{"formula": "RbBrF", "sg": "I4/mmm, No. 139", "xc": "PBEsol", "elastic constant C13 [GPa]": 12.11, "elastic constant C33 [GPa]": 66.63, "elastic constant C44 [GPa]": 4.20, "VRH Poisson's ratio": 0.325, "longitudinal wave speed cL in a polycrystal [km s⁻¹]": 2.907, "transverse elastic wave velocity in the polycrystal [km s⁻¹]": 1.482}
{"formula": "Ba5AgZn4", "sg": "P4/mmm, No. 123", "xc": "WC", "DOS near EF (about ±0.2 eV) [states/eV per atom]": 0.763}
{"formula": "WPt2SSe5", "sg": "P3m1, No. 156", "xc": "r2SCAN+rVV10", "formation energy per atom [eV atom⁻¹]": -0.37}
{"formula": "Pd", "sg": "Fm-3m", "xc": "GFN1-xTB (tight binding)", "ΔE vs. BCC [meV per atom]": -25.09}
{"formula": "MoPtSi", "sg": "Cmmm, No. 65", "xc": "HISS+SOC", "atomic volume [Å³ per atom]": 14.3}
{"formula": "α-PbO", "sg": "P4/nmm, No. 129", "case": "+2% uniaxial strain along [110]", "experiment": "PbO (P4/nmm): band gap = 1.94 eV (an indirect gap, at 300 K, by optical absorption, on a single crystal)", "xc": "r2SCAN+rVV10", "calculated bandgap [eV]": 1.55}
{"formula": "C5N4", "sg": "R3c", "xc": "rev-vdW-DF2", "elastic constant C33 [GPa]": 30.56, "elastic constant C44 [GPa]": 7.08, "VRH Poisson's ratio": 0.150}
{"formula": "CaAt2", "sg": "P-3m1, No. 164", "xc": "r2SCAN+rVV10", "atomic volume [Å³ per atom]": 43.3}
{"formula": "CrTlF6", "sg": "R-3, No. 148", "case": "on the lattice of MoTlF6", "xc": "PET-OMat-S (machine-learned potential)", "elastic constant C44 [GPa]": 9.60, "VRH Poisson's ratio": 0.205, "longitudinal wave speed cL in a polycrystal [km s⁻¹]": 1.782, "transverse elastic wave velocity in the polycrystal [km s⁻¹]": 1.086, "Debye temperature from elastic constants [K]": 123.4}
{"formula": "Fe3Ni2", "sg": "P4/mmm, No. 123", "experiment": "Fe0.6Ni0.4 (alloy, Fm-3m): ordered moment = 2.44 μB (polycrystal, for Fe, 298 K, disordered, neutron scattering)", "xc": "rev-vdW-DF2", "DOS near EF (about ±0.2 eV) [states/eV per atom]": 0.739, "spin polarization near the Fermi level [%]": -8.51, "max. atomic spin moment ms [Bohr magnetons]": 2.437}
{"formula": "SrNiPdAlSi", "sg": "Pma2, No. 28", "xc": "MACE-MPA-0 (machine-learned potential)", "lowest zone-center optical phonon frequency (negative if imaginary) [cm-1]": 65.72}
{"formula": "LaZnSb", "sg": "P63/mmc", "xc": "PBEsol", "atomic volume [Å³ per atom]": 24.9}
{"formula": "elpasolite Cs2NaYBr6", "sg": "Fm-3m, No. 225", "case": "+1.6% biaxial strain in the (001) plane", "xc": "PBE0@PBE", "calculated minimum direct band gap [eV]": 6.420}
{"formula": "CdMnSe2", "sg": "Cm, No. 8", "xc": "PBE0", "net magnetic moment μ [μ_B/atom]": 0.00}
{"formula": "Cs3MnCl5", "sg": "I4/mcm, No. 140", "xc": "LDA", "net magnetic moment μ [μ_B/atom]": 0.56}
{"formula": "UCd2P2O10", "sg": "C2/m, No. 12", "xc": "HSE06", "calculated bandgap [eV]": 3.64}
{"formula": "Mo2VSe6", "sg": "C2/m, No. 12", "xc": "HSE06", "net magnetic moment μ [μ_B/atom]": 0.12}
{"formula": "Hf3Mn2Ag", "sg": "P4/mmm, No. 123", "xc": "r2SCAN", "atomic volume [Å³ per atom]": 17.0}
{"formula": "Y3Ge7", "sg": "Cmmm, No. 65", "case": "+2.4% biaxial strain in the (001) plane", "xc": "PBEsol", "DOS near EF (about ±0.2 eV) [states/eV per atom]": 0.393, "energy difference ΔE with respect to the unstrained lattice [meV per atom]": 9.399, "mean in-plane stress σ∥ (positive = tensile) [GPa]": 3.027}
{"formula": "Nb2MnCu9", "sg": "P4/mmm, No. 123", "xc": "HSE06", "remark": "not the ground state", "calculated bandgap [eV]": 0.00}
{"formula": "In5AlP4Sb2", "sg": "Cm, No. 8", "case": "-1% uniaxial strain along [010]", "xc": "r2SCAN", "remark": "doubtful: the gap is so narrow that the bands may be crossed or inverted", "calculated bandgap [eV]": 0.10}
{"formula": "monoclinic Ba2BiTaO6", "case": "-1.5% uniaxial strain along [010]", "xc": "HSE06", "longest Ta–neighbour distance in the first coordination sphere [Å]": 1.998, "average Poisson strain [%]": 0.431}
{"formula": "AgYPo2", "sg": "R-3m, No. 166", "xc": "r2SCAN", "atomic volume [Å³ per atom]": 31.5}
{"formula": "AgZrP2", "sg": "P4/nmm, No. 129", "xc": "r2SCAN", "DOS near EF (about ±0.2 eV) [states/eV per atom]": 0.309}